Calculated properties

trigonal Ti2TaV3C4 (space group P-3m1, trigonal), under 12 GPa
functional: r2SCAN meta-GGA
a-axis lattice constant: 2.989 Å
unit-cell edge length c: 14.22 Å
crystallographic density Dx: 7.207 g cm⁻³
average nearest-neighbor distance ⟨dNN⟩: 2.037 Å
minimum distance from Ta to its nearest neighbors: 2.200 Å
d_max from Ta to its first coordination shell: 2.200 Å

orthorhombic Li2Ba2BiSb (space group Imma, orthorhombic), (001) biaxial strain, ε = -2%
functional: HSE06 hybrid DFT
calculated direct gap Eg,dir: 0.626 eV
E_strain: 5.394 meV atom⁻¹
average in-plane stress (tensile positive): -1.287 GPa

tetragonal Hf4FeZn (space group P4/mmm, tetragonal)
functional: MACE-MPA-0 (machine-learned potential)
frequency of the lowest Γ-point optical mode (negative values denote imaginary frequencies): 50.62 cm-1

tetragonal CrCo8 (space group I4/mmm, tetragonal)
functional: r2SCAN meta-GGA
remark: doubtful
net spin moment: 1.42 μB/atom

Sr4Ga2C (space group I41/amd)
functional: MS-PBEl
D(E) averaged from about 0.4 eV below to about 0.4 eV above EF: 0.894 states/eV per atom

cubic Ag3Zn (space group Fm-3m, cubic)
functional: AM05
calculated band-gap energy: 0.00 eV

double perovskite barium iron molybdate, (110) biaxial strain, ε = -2.4%
functional: HSE06 hybrid DFT
remark: doubtful
net spin moment: 0.40 μB/atom
measured: unstrained Ba2FeMoO6 (double perovskite, Fm-3m): saturation moment per atom = 0.3 μB (polycrystal, high-field value, low temperature, SQUID magnetometry)

monoclinic Ta9Ir (space group C2/m, monoclinic)
functional: DFT-LDA
D(E) averaged from about 0.2 eV below to about 0.2 eV above EF: 0.932 states/eV per atom

Gd2S2Te (space group P-3m1), on the lattice of Ac2S2Te
functional: SOGGA
net spin moment: 2.80 μB/atom

triclinic C2H7N3O2 (space group P-1, triclinic), (010) biaxial strain, ε = -2.4%
functional: r2SCAN+D3(BJ)
remark: doubtful
hole eff. mass (directional harmonic avg.): 3.393 m₀

C10H5ClO3 (space group P-1), at 2 GPa
functional: HSE06+D3(BJ)
calculated band-gap energy: 3.75 eV

RuAuF6 (space group R-3m)
functional: HSE06 hybrid DFT
calculated band-gap energy: 2.05 eV

monoclinic Hf3Si5Ge (space group C2, monoclinic)
functional: r2SCAN meta-GGA
mean distance between the hafnium site and the 10 closest atoms: 2.807 Å

Sr3SiO (space group Imma), +1% biaxial strain in the (100) plane
functional: PET-OMat-S+D3(BJ) (machine-learned potential)
E_strain: 1.878 meV atom⁻¹
average in-plane stress (tensile positive): 1.142 GPa

cubic Cu3AsSe4 (space group P-43m, cubic), -1% strain applied along the [001] axis
functional: MVS
calculated band-gap energy: 0.00 eV
measured: unstrained Cu3AsSe4 (I-42m): band gap = 0.88 eV (298 K)

monoclinic Cu7Sn3 (space group C2/m, monoclinic)
functional: DFT-LDA
remark: doubtful: it includes the strain energy of another functional's geometry
heat of formation: 0.13 eV per atom

monoclinic Sr3Ga2As4 (space group C2/c, monoclinic), +1.6% biaxial strain in (100), no Poisson relaxation
functional: r2SCAN meta-GGA
electron effective mass: 0.35 m₀

EuAu (space group Cmcm)
functional: optPBE-vdW
average vF: 1.800 10⁵ m/s
spin polarization around the Fermi energy: 68.63 %
maximum site-projected spin moment: 6.595 μB

monoclinic Sc3Au2Zn2In2 (space group Cm, monoclinic), with the lattice vectors of Sc3Au2Al2Zn2
functional: r2SCAN meta-GGA
average nearest-neighbor distance ⟨dNN⟩: 2.628 Å
mean distance between the In site and its first-shell neighbors: 2.930 Å

tetragonal In4AsSb3 (space group I-42m, tetragonal)
functional: LMBJ
calculated direct gap Eg,dir: 0.256 eV

cubic MnRhCoGe (space group F-43m, cubic), +2% strain applied along the [111] axis
functional: r2SCAN meta-GGA
atomic volume: 12.9 Å3/atom

triclinic Ag2Zn2AlGaS6 (space group P1, triclinic)
functional: HSE06 hybrid DFT
calculated direct gap Eg,dir: 2.194 eV
arithmetic mean of the Voigt and Reuss shear moduli: 26.55 GPa
VRH-averaged elastic modulus E: 70.49 GPa
Poisson's ratio from the Hill-averaged bulk and shear moduli: 0.327
longitudinal acoustic velocity (polycrystalline average): 4.976 km/s
polycrystalline shear wave velocity: 2.521 km/s

CoAu2Al2 (space group I4/mmm), on the lattice of CoCu2Al2
functional: v2-sregTM
net spin moment: 0.31 μB/atom

rhombohedral Li2AgAsI6 (space group R-3, rhombohedral)
functional: DFT (PBEsol)
atomic volume: 30.4 Å3/atom

NiZnC4N4 (space group P42/mcm), at 3 GPa
functional: HSE06 hybrid DFT
atomic volume: 16.8 Å3/atom

trigonal Cr2Ru (space group P-3m1, trigonal)
functional: r2SCAN meta-GGA
remark: doubtful
polycrystalline shear wave velocity: 2.718 km/s
Debye temperature from elastic constants: 383.6 K

HfTaS2Se2, freestanding sheet, biaxial strain ε∥ = +4.8%
functional: DFT-LDA
D(E) averaged from about 0.2 eV below to about 0.2 eV above EF: 0.438 states/eV per atom
E_strain: 48.16 meV atom⁻¹
mean in-plane 2D stress (positive = tensile): 4.124 N/m

trigonal SrZrP2O8 (space group P-3m1, trigonal)
functional: r2SCAN meta-GGA
calculated band-gap energy: 4.29 eV

trigonal Ti3MoCu2 (space group P-3m1, trigonal)
functional: EAM (force field)
remark: without LO-TO splitting
top zone-centre optical mode: 273 cm-1

trigonal Cr3NbHf2N6 (space group P3m1, trigonal), under 7.5 GPa
functional: rMGGAC
net spin moment: 0.61 μB/atom

Ca3GeO (space group Imma), +0.75% uniaxial strain along [010]
functional: MACE-MPA-0 (machine-learned potential)
atomic volume: 21.8 Å3/atom
measured: unstrained Ca3GeO (Pm-3m): volume = 21.14 Å³/atom (diffraction)

Au7Cu (space group I4/mmm)
functional: DFT (PBEsol)
K0: 174 GPa